{"formula": "Al2Cu", "sg": "P-3m1", "case": "biaxially strained by -2% in the (0001) plane", "xc": "DFT (PBEsol)", "density of electronic states g(E) within roughly 0.2 eV on either side of the Fermi level [states/eV per atom]": 0.218, "mean carrier speed at the Fermi energy [10⁵ m/s]": 10.89, "E_strained − E_unstrained [meV atom⁻¹]": 8.077, "average in-plane stress (σxx + σyy)/2 (tensile > 0) [GPa]": -4.538}
{"formula": "C15 CaPd2", "sg": "Fd-3m", "xc": "AM05", "density of electronic states g(E) within roughly 0.2 eV on either side of the Fermi level [states/eV per atom]": 0.580}
{"formula": "TaSi3C2Ge2", "sg": "P3m1", "xc": "DFT (PBEsol)", "remark": "without LO-TO splitting", "maximum zone-center phonon frequency (no LO-TO splitting) [cm⁻¹]": 761}
{"formula": "NiSi4Zr3", "sg": "Pm", "xc": "PET-OMat-S (machine-learned potential)", "Voigt–Reuss–Hill shear modulus [GPa]": 46.46, "Young's modulus E in the Hill approximation [GPa]": 122.9}
{"formula": "LaCuOS", "sg": "P4/nmm", "case": "+2% biaxial strain in the (001) plane, other dimensions held", "xc": "hybrid DFT (HSE06)", "calculated band gap [eV]": 2.91, "experimental value": "unstrained LaCuOS (ZrCuSiAs type, P4/nmm): band gap = 3.1 eV"}
{"formula": "SnZrTe3", "sg": "R3m", "xc": "DFT (r2SCAN)", "atomic volume [Å3/atom]": 38.2}
{"formula": "CuMnSb", "sg": "I-4m2", "case": "-4.5% uniaxial deformation along [100]", "xc": "DFT (PBEsol)", "net magnetization [μB per atom]": 0.00}
{"formula": "HfSSe3Sn", "case": "sheet", "xc": "DFT (PBE)", "work function φ [eV]": 5.90}
{"formula": "CdSeTe2Zn2", "sg": "Cm", "case": "biaxially strained by -2.4% in the (010) plane", "xc": "PET-OMat-S (machine-learned potential)", "atomic volume [Å3/atom]": 28.7}
{"formula": "Ge2SSe", "case": "sheet", "xc": "HSE03", "IP [eV]": 4.94}
{"formula": "cubic perovskite rubidium manganese fluoride", "xc": "BLYP+U", "maximum local spin moment [μ_B]": 4.627}
{"formula": "Ga2NP", "sg": "P3m1", "case": "-1.5% biaxial strain in the (0001) plane", "xc": "WC", "calculated band gap [eV]": 0.00}
{"formula": "zinc-blende cadmium oxide", "xc": "DFT (PBEsol)", "crystallographic density Dx [g/cc]": 6.555, "average distance from each atom to its closest neighbor [Å]": 2.194, "lattice parameter along the a axis [Å]": 5.067, "average nearest-neighbor distance at the 4-coordinate Cd site [Å]": 2.194, "experimental value": "CdO (cubic, Fm-3m): density = 8150 kg/m³, or 8.15 g/cm³ (298 K)"}
{"formula": "CuMnNiO4", "sg": "Cmcm", "xc": "PBE+U", "atomic volume [Å3/atom]": 11.0}
{"formula": "L12 Fe3Pd", "sg": "Pm-3m", "xc": "DFT (PBEsol)", "K0 [GPa]": 184}
{"formula": "Pt2InP", "sg": "Pmn21", "case": "+1% uniaxial strain along [001]", "xc": "DFT (LDA)", "calculated band gap [eV]": 0.00}
{"formula": "InAlN2", "sg": "P-4m2", "xc": "DFT (PBEsol)", "crystallographic density Dx [g/cc]": 5.520, "average distance from each atom to its closest neighbor [Å]": 1.975, "lattice parameter along the a axis [Å]": 3.296, "unit-cell edge length c [Å]": 4.703, "average nearest-neighbor distance at the 4-coordinate In site [Å]": 2.140}
{"formula": "Mo2Se5Te3W2", "sg": "P3m1", "case": "+3.6% [11-20]/[1-100] shear strain", "xc": "DFT (LDA)", "remark": "doubtful: the gap is so narrow that the bands may be inverted", "electron effective mass m* [m_e]": 0.69}
{"formula": "BaBi4CaPd4", "sg": "I4/mmm", "xc": "PET-OMAD-S (machine-learned potential)", "Voigt–Reuss–Hill shear modulus [GPa]": 17.07, "Young's modulus E in the Hill approximation [GPa]": 46.71, "stiffness matrix element C11 [GPa]": 74.77, "stiffness matrix element C12 [GPa]": 44.12, "stiffness matrix element C13 [GPa]": 53.54, "stiffness matrix element C33 [GPa]": 85.57}
{"formula": "Sb2SrZn2", "sg": "P-3m1", "case": "at 8 GPa", "xc": "DFT (PBEsol)", "lattice parameter along the a axis [Å]": 4.309, "unit-cell edge length c [Å]": 7.218, "crystallographic density Dx [g/cc]": 6.609, "average distance from each atom to its closest neighbor [Å]": 2.702, "shortest Zn nearest-neighbour distance [Å]": 2.594, "longest Zn bond length in the first coordination shell [Å]": 2.674, "experimental value": "Sb2SrZn2 (P-3m1) at ambient pressure: a = 4.5, c = 7.716 Å (diffraction)"}
{"formula": "B2 AgMg", "sg": "Pm-3m", "xc": "PET-OMAD-S (machine-learned potential)", "remark": "without LO-TO splitting", "maximum zone-center phonon frequency (no LO-TO splitting) [cm⁻¹]": 210}
{"formula": "HfO3TeZr", "case": "sheet, uniaxially strained by -1% along a shortest lattice vector", "xc": "DFT (PBEsol)", "remark": "doubtful", "EA [eV]": 4.08}
{"formula": "GaAl3O6", "sg": "Cm", "case": "-1.5% biaxial strain in the (001) plane", "xc": "DFT (PBEsol)", "electron effective mass m* [m_e]": 0.36}
{"formula": "Na2MnCl4", "sg": "Pbam", "case": "spins ferromagnetic", "xc": "RPBE", "calculated band gap [eV]": 2.51}